Calculated properties

LiTaF<sub>6</sub> in R-3
functional: r2SCAN meta-GGA
lattice constant a: 5.125 Å
lattice constant c: 13.61 Å
experiment: a = 5.32, c = 13.618 Å (299 K, synchrotron powder XRD)

Ag<sub>2</sub>AlGaS<sub>4</sub> in C2/m
functional: r2SCAN meta-GGA
lattice constant a: 6.156 Å
lattice constant b: 3.556 Å
lattice constant c: 14.60 Å
density: 4.580 g/cm³
mean distance to the nearest neighbour: 2.371 Å
mean distance from Al to its 6 nearest neighbours: 2.416 Å

NbPd5Al in P4/mmm
functional: r2SCAN meta-GGA
lattice constant a: 3.979 Å
lattice constant c: 6.884 Å

HfPtSi in Pnma, iridium-for-platinum substitution (IrPt), substituted fraction x = 1/8
functional: r2SCAN meta-GGA
lattice constant a: 6.558 Å
lattice constant b: 3.881 Å
lattice constant c: 7.522 Å
mean distance from the doped site to its 12 nearest neighbours: 2.805 Å
change in volume per atom: -0.281 %

CuHg<sub>2</sub>InS<sub>4</sub> in Pmn2<sub>1</sub>, zinc-for-copper substitution (ZnCu), substituted fraction x = 1/4
functional: r2SCAN meta-GGA
lattice constant a: 8.045 Å
lattice constant b: 7.098 Å
lattice constant c: 6.702 Å
mean distance from the doped site to its 4 nearest neighbours: 2.358 Å
change in volume per atom: 1.663 %

CsMg<sub>2</sub>Zn<sub>2</sub>As<sub>3</sub> in P-4m2, strontium-for-cesium substitution (SrCs), substituted fraction x = 1/4
functional: r2SCAN meta-GGA
lattice constant a: 4.311 Å
lattice constant c: 10.32 Å
mean distance from the doped site to its 20 nearest neighbours: 3.997 Å
change in volume per atom: -3.908 %

BaSiTe<sub>3</sub> in P-1
functional: DFT (PBEsol)
lattice constant a: 5.678 Å
lattice constant b: 7.778 Å
lattice constant c: 8.022 Å
density: 5.227 g/cm³
mean distance to the nearest neighbour: 2.695 Å
mean distance from Si to its 4 nearest neighbours: 2.520 Å

Ca<sub>2</sub>RuIrSn<sub>4</sub> in Amm2
functional: r2SCAN meta-GGA
lattice constant a: 7.607 Å
lattice constant b: 4.306 Å
lattice constant c: 10.89 Å

Ag<sub>2</sub>HgSiSe<sub>2</sub>Te<sub>2</sub> in C2
functional: r2SCAN meta-GGA
lattice constant a: 13.55 Å
lattice constant b: 6.107 Å
lattice constant c: 6.072 Å

Y<sub>2</sub>Pd<sub>3</sub>ZnSi<sub>4</sub> in P-4m2, iron-for-palladium substitution (FePd) (5-fold site), substituted fraction x = 1/12
functional: r2SCAN meta-GGA
lattice constant a: 4.088 Å
lattice constant c: 10.11 Å
mean distance from the doped site to its 5 nearest neighbours: 2.239 Å
change in volume per atom: -0.869 %

Fe<sub>4</sub>Co<sub>2</sub>SnSi in P-4m2, manganese-for-iron substitution (MnFe) (13-fold site), substituted fraction x = 1/16
functional: r2SCAN meta-GGA
lattice constant a: 4.067 Å
lattice constant c: 5.887 Å
mean distance from the doped site to its 13 nearest neighbours: 2.654 Å
change in volume per atom: 0.699 %

Pd<sub>3</sub>CuGa<sub>2</sub> in C2/c, gold-for-copper substitution (AuCu), substituted fraction x = 1/4
functional: r2SCAN meta-GGA
lattice constant a: 7.338 Å
lattice constant b: 13.24 Å
lattice constant c: 5.167 Å
mean distance from the doped site to its 12 nearest neighbours: 2.763 Å
change in volume per atom: 1.913 %

Pd<sub>6</sub>Cu<sub>2</sub>Ge in C2/m, bismuth-for-germanium substitution (BiGe), substituted fraction x = 1/4
functional: r2SCAN meta-GGA
lattice constant a: 8.332 Å
lattice constant b: 4.017 Å
lattice constant c: 7.972 Å
mean distance from the doped site to its 12 nearest neighbours: 2.828 Å
change in volume per atom: 2.013 %

SrCaBi<sub>6</sub> in P4/mmm, indium-for-bismuth substitution (InBi) (next to 8 Bi and 4 Sr), substituted fraction x = 1/24
functional: r2SCAN meta-GGA
lattice constant a: 4.977 Å
lattice constant c: 10.13 Å
mean distance from the doped site to its 12 nearest neighbours: 3.545 Å
change in volume per atom: -0.387 %

Ba<sub>3</sub>CaSe<sub>4</sub> in Cmmm, arsenic-for-selenium substitution (AsSe) (next to 5 Ba and 1 Ca), substituted fraction x = 1/16
functional: HSE06 hybrid DFT
lattice constant a: 9.204 Å
lattice constant b: 12.97 Å
lattice constant c: 4.567 Å
mean distance from the doped site to its 6 nearest neighbours: 3.270 Å
change in volume per atom: 0.307 %

MgHfZr<sub>6</sub> in P4/mmm, titanium-for-zirconium substitution (TiZr) (next to 4 Hf and 8 Zr), substituted fraction x = 1/24
functional: r2SCAN meta-GGA
lattice constant a: 4.493 Å
lattice constant c: 8.988 Å
mean distance from the doped site to its 12 nearest neighbours: 3.124 Å
change in volume per atom: -0.891 %